First-principles data

| compound | symmetry | case | functional | remark | result | expt. |
|---|---|---|---|---|---|---|
| ZrO$_2$ (zirconium oxide) | P4$_2$/nmc | (1 0 0) facet, d$_{slab}$ = 7.2 Å | PBE | - | specific surface energy 0.87 J/m^2 | ZrO2 (tetragonal, P42/nmc): mean surface energy = 0.9 J/m² (powder, nanostructure, surface enthalpy, nanocrystalline, area from XRD crystallite size, oxide melt solution calorimetry) |
| rocksalt zirconium mononitride (0 0 1) surface | Fm$\bar{3}$m | d$_{slab}$ = 6.8 Å | optB88-vdW | doubtful: it includes the strain energy of another functional's geometry | specific surface energy 1.75 J/m^2 | - |
| chalcopyrite copper gallium selenide | I$\bar{4}$2d | tin at the gallium position, 1 out of 8 | MACE-MPA-0+D3(BJ) (machine-learned potential) | - | energy of substitution 1.03 eV | - |
| MnCoPd2 | Pmmm | (110) surface, 8.9 Å film | r²SCAN | - | magnetic moment per atom 1.73 μ_B/atom | - |
| CdTl$_3$InAs$_4$Se | R3m | - | MACE-MPA-0+D3(BJ) (machine-learned potential) | - | formation energy from the elements -0.04 eV/atom | - |
| chalcopyrite MgSiAs2 | I-42d | neutral Mg vacancy, 32-atom cell, from the pure elements | BLYP | doubtful: it includes the strain energy of another functional's geometry | ΔE$_f$ 2.84 eV | - |
| Sc$_2$O$_3$ (scandium(III) oxide) | R$\bar{3}$c | (10$\bar{1}$1) facet, d$_{slab}$ = 4.4 Å | PBE | - | E$_{vac}$ − E$_{CBM}$ 1.96 eV | - |
| La$_2$Cu$_2$Cd | Cmmm | - | SevenNet-l3i5 (machine-learned potential) | without LO-TO splitting | ω$_{max}$(Γ) 165 cm^-1 | - |
| ordered Sn$_{0.5}$Si$_{0.5}$O$_2$ (1 1 0) surface | C222$_1$ | d$_{slab}$ = 15.3 Å | PBE | - | theoretical energy band gap 2.62 eV | - |
| BiSb (bismuth antimonide) | R3m | (11$\bar{2}$0) facet, d$_{slab}$ = 8.9 Å | PBE | doubtful: it includes the strain energy of another functional's geometry | specific surface energy 0.23 J/m^2 | - |
| ordered Si$_{0.5}$Ge$_{2.5}$N$_4$ | Pm | neutral nitrogen monovacancy (site 3 of 8), 28-atom simulation cell, with respect to the elemental phases | PBEsol | doubtful: it includes the strain energy of another functional's geometry | ΔE$_f$ 2.42 eV | - |
| GaBP$_2$ | P3m1 | zinc at the gallium position, 1 out of 9 | PBEsol+D3(BJ) | - | theoretical E$_{gap}$ (HOMO-LUMO) 0.000 eV | - |
| Fe$_4$Ni (1 1 0) surface | I4/m | d$_{slab}$ = 4.5 Å | PBE | - | specific surface energy 2.62 J/m^2 | - |
| ordered InP$_{0.75}$Sb$_{0.25}$ | P$\bar{4}$3m | - | WC | - | theoretical energy band gap 0.00 eV | - |
| CuInSSe | P3m1 | (11-20) surface, 4.0 Å film | MS2 | - | theoretical energy band gap 1.17 eV | bulk CuInSSe (I-42d): band gap = 1.25 eV (powder, diffuse reflectance) |
| BiSbSTe$_2$ | - | sheet | PET-MAD-S 1.6 (machine-learned potential) | - | formation energy from the elements -0.26 eV/atom | - |
| PbS (lead sulphide) | P6$_3$mc | (11$\bar{2}$0) facet, d$_{slab}$ = 4.1 Å | HSE06@PBE | - | ionization potential (IP) 5.30 eV | PbS (Fm-3m): ionisation energy = 5 eV (photoemission threshold) |
| monoclinic HfO2 | P21/c | - | r²SCAN | - | a-axis lattice constant 5.114 Å; b 5.182 Å; lattice constant c 5.296 Å | a = 5.116, b = 5.172, c = 5.295 Å (on the paper's own axes) |
| TlGaTeSe | Ima2 | - | PBE0 | doubtful: it includes the strain energy of another functional's geometry | E$_{mix}$ (ref. TlGaTe$_2$ and TlGaSe$_2$, both I4/mcm) 11.05 meV atom⁻¹ | - |
| BiSbS$_3$ | C2/m | sheet, 1 monolayer | PBEsol+D3 | - | electron effective mass m* 0.15 mₑ | - |
| WMo2ReSe8 | Pmm2 | neutral missing Se atom (VSe) (next to 1 Mo and 2 W), 24-atom supercell | PBE+D3(BJ) | - | DOS near E$_F$ (about ±0.4 eV) 0.296 states/eV per atom | - |
| W$_3$Ge$_2$Si$_4$ (1 0 0) surface | Fmm2 | d$_{slab}$ = 4.6 Å | PBE | - | DOS near E$_F$ (about ±0.2 eV) 0.623 states/eV per atom | - |
| monoclinic zinc tungsten oxide | - | - | RPBE | - | theoretical minimum direct band gap 2.939 eV | - |
| LaNiZnSi | Cmmm | (100) surface, 4.2 Å film | PBE | - | vacuum work function 3.76 eV | - |